Computed values

At the HSE06 hybrid DFT level, ordered Ga<sub>0.8</sub>Al<sub>0.2</sub>P<sub>0.6</sub>As<sub>0.4</sub> (R3m) (+1.5% (10-10) biaxial strain) shows a theoretical minimum direct energy gap of 1.949 eV.
According to vdW-DF3-opt2, Al<sub>3</sub>NPAs (Imm2) (-1% (001) biaxial strain) has a strain energy of 1.647 meV per atom and an avg. in-plane stress (+ = tension) of -1.511 GPa.
According to r2SCAN meta-GGA, Ag<sub>3</sub>Sb (Pmmn) has an a-axis length of 4.885 Å, a lattice constant b of 5.989 Å, a unit cell dimension c of 5.323 Å, a ρ of 9.498 g/cm³, an average nearest-neighbor distance of 2.954 Å and a shortest Ag–neighbor distance in the first coordination shell of 2.939 Å. In experiments on it, a = 4.85, b = 5.99, c = 5.24 Å (diffraction, on the paper's own axes). In experiments on Ag3Sb (dyscrasite), the density is 9.74 g/cm³ (natural mineral).
At the BLYP level, Mg3Nb2O8 (R-3m) shows an average electronic part of the relative permittivity of 3.452, a long-wavelength refractive index n<sub>∞</sub> averaged over polarisation directions of 1.858 and an extraordinary minus ordinary refractive index of 0.039.
At the PBEsol+DMFT level, WNb (Pm-3m) shows a maximum long-time d-shell magnetic moment in the paramagnetic phase of 0.034 μ_B, a largest instantaneous d-shell magnetic moment of 1.703 μ_B and a QP mass enhancement of 1.031.
At the DFT (PBEsol) level, ZnNiCoSi (F-43m) (remark: without LO-TO splitting) shows a highest phonon wavenumber at q = 0 (without LO–TO splitting) of 293 cm⁻¹.
At the PET-MAD-S 1.6 (machine-learned potential) level, ordered In<sub>0.4</sub>Al<sub>0.6</sub>Sb (Imm2) shows a formation energy of -0.25 eV per atom.
According to PET-OMAD-S (machine-learned potential), SnSc<sub>2</sub>N (Immm) (remark: doubtful: it relaxed to a cell whose proportions differ from the given one's by over 8%; without LO-TO splitting) has a highest phonon wavenumber at q = 0 (without LO–TO splitting) of 512 cm⁻¹.
According to r2SCAN meta-GGA, AuPtPdHf (F222) has a theoretical bandgap energy of 0.00 eV.
According to DFT (PBEsol), In<sub>2</sub>MgSe<sub>3</sub>S (P1) has an average electronic part of the relative permittivity of 6.673 and a long-wavelength refractive index n<sub>∞</sub> averaged over polarisation directions of 2.583.
At the DFT (PBEsol) level, CuCrTe<sub>4</sub> (P2/m) shows a minimum optical phonon frequency ω<sub>min</sub> at the Γ point (imaginary modes negative) of 52.90 cm⁻¹.
At the MACE-MPA-0 (machine-learned potential) level, Cs2CdS2 (Ibam) (-0.8% biaxial strain in the (010) plane) shows an atomic volume of 35.7 Å³/atom.